DFT results

revPBE+D3 gives Ga5AlAs6 [Cm] (ε_biax = +1.5% in the (001) plane) a mean electron effective mass of 0.03 m_e. PET-OMAD-S (machine-learned potential) predicts that SnSi11 [Cm] has a volume of 21 Å³/atom. hybrid DFT (HSE06) gives TiO2 (titanium(IV) oxide) [Fd-3m] (ε_biax = +1.5% in the (001) plane) a calculated band gap of 4.9 eV. In experiments on unstrained TiO2 (anatase, I41/amd), the band gap is 3.2 eV (bulk). MACE-MPA-0 (machine-learned potential) predicts that CaPd2Si2 [I4/mmm] has a volume of 18 Å³/atom. DFT (r2SCAN) gives VMn2Sn [Ama2] (remark: doubtful) a net magnetic moment of 1.1 μB/atom. PET-OMAD-S (machine-learned potential) gives PbBeSSe [P-6m2] (remark: doubtful: it includes the strain energy of another functional's geometry) a formation energy of -0.4 eV/atom. DFT (LDA) gives CaPb [P4/mmm] a volume of 27 Å³/atom. rev-vdW-DF2 gives VMo3STe7 [P3m1] a density of 7.231 g/cm³, a mean distance to the nearest neighbour of 2.673 Å, a lattice constant a of 3.494 Å, a lattice constant c of 27.45 Å and a mean distance from the V site to its 6 nearest neighbours of 2.684 Å. DFT (LDA) predicts that Ni2AgSn [Fm-3m] has a lowest optical phonon at the zone centre (negative if imaginary) of 153.2 cm⁻¹. DFT-PBEsol gives GeSi11 [Pmm2] (+1% uniaxial strain along [010]) a hole mass (harmonic mean over directions) of 0.210 m_e, an energy relative to the unstrained cell of 1.022 meV/atom and a uniaxial stress, positive in tension of 1.567 GPa. PBE+D3(BJ) gives WMo3S7Se [P3m1] a lattice constant a of 3.165 Å, a lattice constant c of 24.34 Å, a density of 6.098 g/cm³ and a mean distance to the nearest neighbour of 2.412 Å. DFT-PBEsol predicts that PdHgO2 [P21/c] has a density of 9.720 g/cm³, a mean distance to the nearest neighbour of 2.017 Å, a lattice constant a of 5.071 Å, a lattice constant b of 4.294 Å, a lattice constant c of 5.498 Å and a β of the conventional cell of 104.6 °. PET-OMat-S (machine-learned potential) gives Ag3Cu3Sn2 [R3m] a formation energy of 0.1 eV/atom. WC gives Co5Ge2Si3 [C2/m] a net magnetic moment of 0.2 μB/atom. WC predicts that tetragonal tungstia [P4/nmm] has a calculated band gap of 0.4 eV. Experiment gives WO3 (P21/c) a band gap of 2.7 eV (n-type). DFT (LDA) gives zinc-blende gallium bismide a Poisson's ratio (Hill average) of 0.287, a longitudinal speed of sound in a polycrystal of 3.181 km/s, a transverse speed of sound in a polycrystal of 1.740 km/s and an elastic Debye temperature of 184.3 K. DFT-PBE predicts that KLaNb2O6 [P4/mmm] has a density of 5.731 g/cm³, a mean distance to the nearest neighbour of 2.182 Å, a lattice constant a of 4.070 Å, a lattice constant c of 8.042 Å and a mean distance from the Nb site to its 6 nearest neighbours of 2.032 Å. DFT-PBE gives NbTi3Si4 [Pmmm] a volume of 15 Å³/atom. HSE03 gives ZrSn2Si3O12 [P1] (cell parameters taken from ZrTi2Si3O12) a calculated band gap of 4.5 eV. PW91 gives Pb2ZrTiO6 [Amm2] a volume of 14 Å³/atom. PBE+D3 gives rhombohedral LaAlO3 [R-3c] a calculated smallest direct gap of 3.962 eV. As measured, LaAlO3 (R-3c) has a band gap of 5.6 eV (perovskite). PBE0@PBE gives a 2D sheet of BiSbTe3 (remark: doubtful) an electron affinity of 3.8 eV. PET-OMat-S (machine-learned potential) gives V5B2Si T2 phase (ε_biax = +0.8% in the (100) plane) a volume of 11 Å³/atom. Experiment gives unstrained V5B2Si (I4/mcm) a volume of 11.38 Å³/atom (diffraction). AM05 gives WMoO6 [Imma] (remark: doubtful: it includes the strain energy of another functional's geometry) a formation energy of -2.0 eV/atom. LAK gives PbSi2Ge3 [P3m1] (ε_biax = +2.25% in the (0001) plane) a volume of 27 Å³/atom. SevenNet-0+D3(BJ) (machine-learned potential) predicts that 3R-gallium monoselenide (under biaxial strain of +2% in the (0001) plane, other dimensions fixed) (remark: without LO-TO splitting) has a highest zone-center phonon frequency of 275 cm-1. Experimentally, unstrained GaSe (γ, R3m) has a highest zone-centre phonon of 307.4 cm⁻¹ (single crystal, 298 K, A1 mode, Raman scattering). DFT-PBE gives Fe2IrNi [P4/mmm] (remark: doubtful) a density of states within about 0.2 eV of the Fermi level of 1.192 states/eV per atom and a spin polarisation near the Fermi level of -51.71 %. DFT-PBE predicts that RuCuAl4 [P21/m] (-3% uniaxial strain along [001]) has a calculated band gap of 0.0 eV. PBE+D3(BJ) predicts that Sb4Se3Te3 [P-1] (remark: doubtful: it relaxed to a cell whose proportions differ from the given one's by over 8%; without LO-TO splitting) has a highest zone-center phonon frequency of 187 cm-1. PBE+D3(BJ) predicts that MoReS4 [P-3m1] (at 1 GPa) has a lattice constant a of 3.130 Å, a lattice constant c of 23.66 Å, a density of 6.793 g/cm³, a mean distance to the nearest neighbour of 2.393 Å, a shortest distance from S to its first shell of neighbours of 2.382 Å and a longest distance from S to its first shell of neighbours of 2.413 Å. PBE+U predicts that BaMn2Ge2O7 [Cmcm] has a calculated gap between filled and empty bands at the mesh's k-points, which can be wider than the band gap (0 if under 0.1 eV) of 2.29 eV. PBE+D3(BJ) gives SbBr3 [C2/m] (-2.4% uniaxial strain along [100]) a volume of 33 Å³/atom. When unstrained SbBr3 (P212121) is measured, the volume is 34.39 Å³/atom (diffraction).